DFT results

Compound & Symmetry & System & expt. & Theory & Remark & Result \\
\hline
monoclinic CsC$_{8}$P & C2/m & - & - & r2SCAN+rVV10 & - & formation energy per atom -0.03 eV per atom \\
cubic cadmium iridium oxide Cd$_{2}$Ir$_{2}$O$_{7}$ & Fd$\bar{3}$m & - & - & r2SCAN meta-GGA & the magnetic order is undecided & highest magnetic moment on any atom 0.45 Bohr magnetons; μ$_{0M}$ 0.08 T; unsigned degree of spin polarisation at E$_{F}$ 30 % \\
InNbMo2S6 & P-62m & - & - & r2SCAN+rVV10 & the crystal is unstable & reaction energy for loss of solid sulfur 1.45 eV per S atom \\
rhombohedral strontium cobalt iron oxide Sr$_{4}$Co$_{2}$Fe$_{2}$O$_{11}$ & R$\bar{3}$m & - & - & r2SCAN meta-GGA & - & highest magnetic moment on any atom 3.62 Bohr magnetons; μ$_{0M}$ 0.00 T; energy gain of the FM state over the most stable alternative spin configuration -308 meV per magnetic atom \\
orthorhombic Mg$_{2}$Zn$_{2}$TeSe$_{3}$ & Fmm2 & - & - & HSEsol & - & magnetization M 0.00 μB per atom \\
orthorhombic yttrium actinium sulfide YAcS$_{3}$ & Pnma & - & - & HSE06 hybrid DFT & - & calculated lowest direct bandgap 1.63 eV \\
rhombohedral zirconium titanium nitride ZrTi$_{2}$N$_{4}$ & R$\bar{3}$m & - & - & r2SCAN meta-GGA & - & density 4.83 g/cm3; E$_{coh}$ 6.57 eV per atom \\
K2CrO3 & Cmc21 & - & - & HSE06 hybrid DFT & - & calculated lowest direct bandgap 2.85 eV \\
monoclinic lithium nickel ruthenium oxide Li$_{3}$Ni$_{2}$RuO$_{6}$ & C2 & - & - & PBE0 & - & formation energy per atom -1.63 eV per atom \\
MgMo3S4 & P-1 & - & - & r2SCAN meta-GGA & - & magnetization M 0.00 μB per atom \\
tetragonal Rb$_{3}$Cr(O$_{2}$)$_{4}$ & I$\bar{4}$2m & - & - & r2SCAN meta-GGA & the magnetic order is undecided & magnetization M 0.08 μB per atom \\
triclinic Li$_{3}$Mn$_{2}$(PO$_{4}$)$_{3}$ & P$\bar{1}$ & - & - & r2SCAN+U & - & highest magnetic moment on any atom 3.39 Bohr magnetons; μ$_{0M}$ 0.00 T; energy gain of the FM state over the most stable alternative spin configuration -2 meV per magnetic atom \\
monoclinic niobium fluoride NbF$_{4}$ & C2/m & non-spin-polarized & - & r2SCAN+rVV10 & - & formation energy per atom -3.09 eV per atom \\
hexagonal europium molybdenum nitride EuMoN$_{2}$ & P6$_{3}$/mmc & - & - & DFT (PBE) & - & bulk modulus 213 GPa \\
CaCO3 & Pnma & - & volume 12.53 Å³/atom (diffraction) & DFT (PBE) & - & volume 12.9 Å3/atom \\
rhombohedral vanadium molybdenum carbide VMoC$_{2}$ & R$\bar{3}$m & - & - & r2SCAN meta-GGA & - & formation energy per atom -0.20 eV per atom \\